First-principles data

| crystal | space group | system | method | remark | result | measured |
|---|---|---|---|---|---|---|
| MoN | No. 194 | - | DFT (r2SCAN) | - | density of states within about 0.4 eV of the Fermi level 0.381 states/eV per atom | - |
| Pt2CuAl6 | No. 164 | neutral copper self-interstitial, 36 atoms per supercell | DFT (PBEsol) | doubtful | density of states within about 0.4 eV of the Fermi level 0.307 states/eV per atom | - |
| hexagonal MnNiGe | P63/mmc | Au substituting for Ni, 25% Au | DFT (r2SCAN) | - | density of states within about 0.4 eV of the Fermi level 0.487 states/eV per atom; spin polarisation near the Fermi level -26.25 %; net spin moment of the cell 15.54 μB; largest spin moment on one atom 3.982 μB | - |
| TaWS2Se2 | No. 156 | arsenic substitutional on selenium (next to 3 Ta), dopant: As, 12.5% | PBE+D3(BJ) | - | density of states within about 0.4 eV of the Fermi level 0.385 states/eV per atom | - |
| rocksalt TiN | No. 225 | neutral interstitial oxygen, 32 atoms per supercell | DFT (PBEsol) | - | density of states within about 0.4 eV of the Fermi level 0.412 states/eV per atom | - |
| HfTiW4 | No. 216 | - | DFT (PBE) | - | density of states within about 0.4 eV of the Fermi level 0.487 states/eV per atom | - |
| Na | Fm-3m | - | DFT (r2SCAN) | - | density of states within about 0.4 eV of the Fermi level 0.488 states/eV per atom | - |
| HfZrNbN3 | No. 44 | - | DFT (PBE) | - | density of states within about 0.4 eV of the Fermi level 0.345 states/eV per atom | - |
| Na3AgIn2 | No. 227 | neutral sodium vacancy defect, 24 atoms per supercell | DFT (r2SCAN) | doubtful: the average over energy may be far from the value at the Fermi level itself, and can even change the other way | density of states within about 0.4 eV of the Fermi level 0.306 states/eV per atom | - |
| CdAu3P6 | No. 5 | - | DFT (PBEsol) | - | density of states within about 0.4 eV of the Fermi level 0.277 states/eV per atom | - |
| Nb5MoN6 | No. 187 | bismuth substitutional on niobium (site 3 of 3), dopant: Bi, 20% | DFT (r2SCAN) | - | density of states within about 0.4 eV of the Fermi level 0.422 states/eV per atom | - |
| Mn3As2 | C2/m | - | DFT-LDA | - | density of states within about 0.4 eV of the Fermi level 1.018 states/eV per atom; spin polarisation near the Fermi level -14.85 %; largest spin moment on one atom 2.889 μB | ordered moment = 4.48 μB (for Mn, give or take 0.13, the largest of four Mn sites, at 3 K, by neutron diffraction, on a powder) |
| Nb6InSn | Pm-3 | - | DFT (PBE) | doubtful: the average over energy may be far from the value at the Fermi level itself, and can even change the other way | density of states within about 0.4 eV of the Fermi level 1.224 states/eV per atom | - |
| Ti5MoIr6 | No. 6 | neutral interstitial hydrogen, 24 atoms per supercell | DFT (PBE) | - | density of states within about 0.4 eV of the Fermi level 0.701 states/eV per atom | - |
| Si2CGe | No. 156 | neutral interstitial copper, 32 atoms per supercell | optB88-vdW | - | density of states within about 0.4 eV of the Fermi level 0.151 states/eV per atom | - |
| PtSeTe | P3m1 | As substituting for Se, 1 in 9 | r2SCAN+rVV10 | doubtful | density of states within about 0.4 eV of the Fermi level 0.272 states/eV per atom | - |
| fcc Ni | - | - | DFT (r2SCAN) | - | density of states within about 0.4 eV of the Fermi level 1.202 states/eV per atom; spin polarisation near the Fermi level -77.39 %; largest spin moment on one atom 0.749 μB | ordered moment = 0.62 μB (for Ni, neutron scattering) |
| ZrTi3Si3Ge | No. 6 | antimony substitutional on silicon (site 2 of 3), (001) biaxial strain ε∥ = +2.4% (ordered-cell indexing), 8.33% Sb | DFT-LDA | - | density of states within about 0.4 eV of the Fermi level 0.474 states/eV per atom | - |
| Mn2P2As3Br2Cl | Cm | - | DFT (PBE) | - | density of states within about 0.4 eV of the Fermi level 0.226 states/eV per atom; spin polarisation near the Fermi level 22.25 %; largest spin moment on one atom 3.907 μB | - |
| LaIr2 | Fd-3m | Hf substituting for La, 1 in 8 | PW91 | - | density of states within about 0.4 eV of the Fermi level 0.714 states/eV per atom | - |
| WMo2VSO7 | No. 8 | - | PBE+D3(BJ) | doubtful | density of states within about 0.4 eV of the Fermi level 0.200 states/eV per atom | - |
| Mg2AlB6 | No. 191 | - | DFT (PBEsol) | - | density of states within about 0.4 eV of the Fermi level 0.158 states/eV per atom | - |
| Ag3Au5 | No. 139 | neutral gold vacancy defect (next to 6 Ag and 6 Au), 32 atoms per supercell | optB88-vdW | - | density of states within about 0.4 eV of the Fermi level 0.259 states/eV per atom | - |
| Si3C2 | No. 166 | - | DFT (PBE) | - | density of states within about 0.4 eV of the Fermi level 0.151 states/eV per atom | - |
| MgAl2 | No. 164 | - | DFT-LDA | - | density of states within about 0.4 eV of the Fermi level 0.423 states/eV per atom | - |
| V2AlC MAX phase | P63/mmc | - | optB88-vdW | - | density of states within about 0.4 eV of the Fermi level 0.562 states/eV per atom | - |
| PtTe | No. 166 | bismuth substitutional on platinum, substituted fraction x = 1/14 | DFT (PBEsol) | - | density of states within about 0.4 eV of the Fermi level 0.477 states/eV per atom | - |
| TaMoTeSe3 | - | 2D sheet | DFT (r2SCAN) | doubtful | density of states within about 0.4 eV of the Fermi level 0.445 states/eV per atom | - |
| TiHfCN | R3m | neutral Hf vacancy, 28-atom cell | DFT (PBEsol) | - | density of states within about 0.4 eV of the Fermi level 0.196 states/eV per atom | - |
| Pt2CuAl | No. 123 | - | DFT (PBE) | - | density of states within about 0.4 eV of the Fermi level 0.218 states/eV per atom | - |
| ZrNi4Zn | No. 216 | - | DFT-LDA | - | density of states within about 0.4 eV of the Fermi level 0.669 states/eV per atom | - |
| Sn2Ge3Si3 | No. 1 | - | DFT (r2SCAN) | - | density of states within about 0.4 eV of the Fermi level 0.043 states/eV per atom | - |